Computed values

La4BiTe3 (I4/mmm)
functional: r2SCAN
volume per atom: 34.9 Å³ per atom

Mg3ZrCu8 (No. 156)
functional: the RPA on formation and cohesion (on r²SCAN's orbitals)
remark: from hcp Zr
formation energy E_f at the RPA level: -0.14 eV per atom

InAlO3 (No. 161)
functional: r2SCAN
net magnetic moment μ: 0.00 Bohr magnetons per atom

NaCaBN2 (I-4m2)
functional: r2SCAN
shear modulus of elasticity: 9 GPa
E: 26 GPa

Ag2SnSeS2 (No. 36)
functional: r²SCAN+rVV10
calculated density: 5.26 g/cm^3
decomposition energy (negative if stable): 40 meV atom⁻¹
crystal binding energy relative to isolated atoms: 3.39 eV per atom

K2Mo3O10 (C2/c)
functional: G0W0 from r²SCAN
theoretical smallest vertical QP gap minus fundamental QP gap (G₀W₀ without e–h interaction): 0.02 eV

Pb3GeO5 (No. 4)
functional: HSEsol
volume per atom: 16.8 Å³ per atom
measured: volume 16.69 Å³/atom (diffraction)

WTeSe (No. 12)
functional: r²SCAN+rVV10
theoretical bandgap: 0.00 eV